First-principles data

According to PBEsol, tetragonal BaSrTiO4 (I4mm, No. 107) has a C33 of 198.7 GPa, a C44 of 47.37 GPa, a Poisson's ratio (Voigt–Reuss–Hill average) of 0.280, a longitudinal sound velocity vl (polycrystalline) of 6.107 km s⁻¹, an aggregate shear-wave velocity VS of 3.374 km s⁻¹ and a Debye temperature from elastic wave velocities of 461.4 K. According to PBE, rhombohedral MnZrO3 (R3c, No. 161) (remark: not the ground state) has an average volume per atom of 12.4 Å^3/atom. At the RPBE level, simple cubic germanium(0 0 1) surface (slab thickness = 10.8 Å) shows a vacuum work function of 3.94 eV. Experiment gives Ge (Fd-3m) a work function of 4.77 eV ((001) face). According to PBE, orthorhombic TaMo (Cmmm, No. 65) has an a-axis lattice constant of 3.237 Å, a b of 4.658 Å, a cell parameter along the c axis of 4.481 Å, a crystallographic density Dx of 13.61 g/cc, an average nearest-neighbour interatomic distance of 2.764 Å and a minimum atomic pair distance r_min of 2.764 Å. According to LDA, Se substituting for F in tetragonal BaCaF2Cl2 (P4mm, No. 99) (substitution level 1/8) has a substitutional energy of 6.41 eV. According to WC, cubic ordered NiGa0.5Al0.5 (Fm-3m, No. 225) has a N(E) within ~0.2 eV of EF of 0.422 states/eV per atom and a mean Fermi velocity ⟨vF⟩ of 7.181 10⁵ m/s. At the PBE level, tetragonal Al5N3As2 (I-4m2, No. 119) shows an average volume per atom of 14.7 Å^3/atom. At the MACE-MPA-0 (machine-learned potential) level, cubic SiC7 (P-43m, No. 215) shows an aggregate shear-wave velocity VS of 7.802 km s⁻¹ and a Debye temperature from elastic wave velocities of 1350 K.